Calculated properties

Zn3CdS2Te2 [#115] | DFT-r2SCAN | computed bandgap 1.3 eV
Au2Bi intermetallic [#227] | PET-MAD-S 1.6 (machine-learned potential) | compression modulus 114 GPa
Ga2CO [#156], -1.5% uniaxial strain along [11-20] | PET-OMat-S (machine-learned potential) | elastic strain energy 1.855 meV atom⁻¹ | σ (uniaxial, tension positive) -3.216 GPa
rock-salt NbC [Fm-3m], +0.8% biaxial strain in the (001) plane | SevenNet-0 (machine-learned potential) | average volume per atom 12 Å3/atom; vs measured: unstrained NbC (Fm-3m): volume = 11.16 Å³/atom (diffraction)
TiSiC2 [P3m1] | DFT-PBE | average volume per atom 12 Å3/atom
HfWFe2 intermetallic [#47], on the lattice of HfWRu2 | LAK | DOS within ~0.2 eV of EF 0.838 states/eV per atom | average electron speed at the Fermi level 3.268 10⁵ m/s | spin polarization ratio near the Fermi energy 1.73 % | maximum local spin moment 2.644 μ_B
ThAu2Ge2 [P4/nmm] | SevenNet-0 (machine-learned potential) (remark: doubtful: it relaxed to a cell whose proportions differ from the given one's by over 8%; without LO-TO splitting) | ω_max(Γ) 244 1/cm
GaInNAs [#160], +2.4% biaxial strain in the (0001) plane, other dimensions held | AM05 | DOS within ~0.2 eV of EF 0.276 states/eV per atom
Ge2SiN4 [#6] | DFT (LDA) | lattice constant a 7.853 angstrom | lattice constant b 3.007 angstrom | lattice constant c 7.864 angstrom | ρ_calc 4.727 g/cm3 | mean distance to the closest neighbouring atom 1.775 angstrom | angle between the a and c axes of the conventional cell 119.8 degrees
PbAl2HfO6 (lead aluminum hafnium oxide) [#44] | DFT-PBE | average volume per atom 11 Å3/atom
cubic zinc telluride, at 1 GPa | DFT-PBE (remark: without LO-TO splitting) | ω_max(Γ) 176 1/cm; vs measured: ZnTe (zinc blende, F-43m) at ambient pressure: highest zone-centre phonon = 177 cm⁻¹ (single crystal, 300 K, off-resonance Raman)
W3Ti4MoSi8 [Pm], +1.6% biaxial strain in the (010) plane | DFT-PBEsol | average volume per atom 14 Å3/atom
wurtzite gallium antimonide | DFT-PBE (remark: doubtful) | compression modulus 40 GPa; vs measured: GaSb (phase not stated): bulk modulus = 56.4 GPa (298 K, cubic, from single-crystal elastic constants)
AlBN2 [#187] | PBE+D3(BJ) | average volume per atom 11 Å3/atom
HfTi2Nb3C5N [Cm], +2.25% shear strain between [001] and [010] | DFT-PBE | DOS within ~0.4 eV of EF 0.298 states/eV per atom | elastic strain energy 3.787 meV atom⁻¹ | shear stress 4.917 GPa
YScAlN3 (yttrium scandium aluminum nitride) [#44] | DFT-r2SCAN | average volume per atom 12 Å3/atom